First-principles data

InGaN2 (P3m1) was studied in PBEsol, where its cell parameter a equals 3.356 Å, its length of lattice vector c equals 5.503 Å, its volumetric mass density equals 6.577 g cm⁻³, its average nearest-neighbour interatomic distance equals 1.994 Å and its shortest interatomic distance equals 1.924 Å.

ZrSiTe (P4/nmm) was studied in PET-MAD-S 1.6 (machine-learned potential) (remark: doubtful: it relaxed to a cell whose proportions differ from the given one's by over 8%), where its average volume per atom equals 23.3 Å³ per atom. As measured, ZrSiTe (P4/nmm) has a volume of 21.66 Å³/atom (295 K, diffraction).

the CdZn₂SSe₂(112̄0) surface (P3m1) (t_film = 10.1 Å) was studied in PBEsol, where its average nearest-neighbour interatomic distance equals 2.378 Å, its slab thickness d between the centres of the outermost atoms equals 8.518 Å and its shortest interatomic distance equals 2.247 Å.

Ga₃AsSbP (Cm) was studied in B3LYP+D3(BJ)-ATM, where its calculated VBM–CBM gap equals 1.28 eV.